Computed values

* 1T-CrTe2 (P-3m1, trigonal): rev-vdW-DF2 lattice constant a 3.791 Å, unit-cell parameter c 6.068 Å, crystal density 6.753 g/cm³, mean nearest-neighbour distance 2.684 Å, average interlayer spacing 6.068 Å [measured: a = 3.79, c = 6.1 Å (1T, quoted from earlier experiment)]
* GaMnNi2 (100) surface (I4/mmm, tetragonal), 7.6 Å film: GGA-PBE vacuum work function 4.44 eV
* ZnMg5O6 (Amm2, orthorhombic), In substitutional on Mg (site 3 of 5), 1 in 20: GGA-PBEsol lattice constant a 4.257 Å, unit cell dimension b 3.520 Å, unit-cell parameter c 18.21 Å, average distance from the impurity site to the 5 nearest atoms 2.148 Å, relative change in volume per atom 2.290 %
* cubic ZrMnF6 (Fm-3m, cubic): optB88-vdW theoretical widest band gap in the vicinity of the Fermi level 2.485 eV, theoretical energy separation between the highest filled and lowest empty states 2.485 eV
* BN (P-6m2, hexagonal): PW91 theoretical band-gap energy 4.33 eV [measured: optical gap 6.04 eV (deep-UV cryogenic micro-photoluminescence of the exciton)]
* YScN2 (C2/m), (010) surface, 8.3 Å film: GGA-PBE ionization potential (IP) 2.47 eV
* Ag (R-3m), (0001) surface, 14.2 Å film: PW91 surface formation energy 0.90 J/m² [measured: Ag (Fm-3m): mean surface energy 1.1 J/m² (solid-vapour, at the melting point)]
* SnZnF6 (Pm, monoclinic), Pb substitutional on Sn, 1 in 4: WC (remark: doubtful: it includes the strain energy of another functional's geometry) energy of substitution 2.62 eV
* MgMnN2 (I-42d): GGA-PBEsol (remark: doubtful) electronic DOS in a window of about ±0.2 eV centered on the Fermi energy 0.566 states/eV per atom
* TiHfPbSrO6 (Pmmm, orthorhombic): r²SCAN (remark: doubtful: it includes the strain energy of another functional's geometry) mixing energy relative to Sr2HfTiO6 and Pb2HfTiO6 in the P4/mmm structure -0.564 meV per atom
* LiAsSe2 (C2/m), (110) surface, 10.8 Å film: r²SCAN (remark: doubtful: the cells may differ in a second way, such as a distortion that only some of them made, so their differences needn't come from the stated change) surface formation energy 0.10 J/m²
* GaIn3O6 (R3, rhombohedral), neutral In vacancy (site 1 of 3), 40-atom cell, from the pure elements: PBE+D3 (remark: doubtful: it includes the strain energy of another functional's geometry) E_f 8.46 eV